Computed values

When a free-standing 2D crystal of 3R-moly disulfide (3-layer-thick film) is calculated with LDA (remark: doubtful), the ionization energy is 5.36 eV. Experiment gives MoS2 (2H monolayer, P63/mmc) an ionisation energy of 6.02 eV (monolayer, UPS).
When the (100) surface of TiNbB2 (Pmn21) (9.3 Å film) is calculated with PW91, the work function is 3.67 eV.
We ran r2SCAN on a (001) slab of palladium monosilicide (PdSi) (approx. thickness 12 Å, Al instead of the outermost Si) and found that its density of states within about 0.2 eV of the Fermi level is 0.254 states/eV per atom.
We ran PBEsol on InVO3 (R-3) and found that its mean electronic relative permittivity is 3.505.
We ran PET-MAD-S 1.6 (machine-learned potential) on a neutral Nb-site vacancy (5-fold site) in MoNb3CN2 (No. 107) (35-site supercell, all Δμ = 0 relative to the elemental phases) and found that its defect formation energy is 2.24 eV.
When the (110) face of ordered Sn0.25Si0.25Ge0.5 (No. 122) (4.2-Å-thick slab passivated with hydrogen) is calculated with LDA, the ionization energy is 5.09 eV.
We ran r2SCAN+D3(BJ) on a free-standing 2D crystal of δ-gallium monoselenide (1 monolayer) and found that its cleavage energy is 0.26 J/m2.
When the (001) surface of HfGeO4 (I41/a) (7.9 Å film) is calculated with revPBE, the ionization energy is 7.27 eV.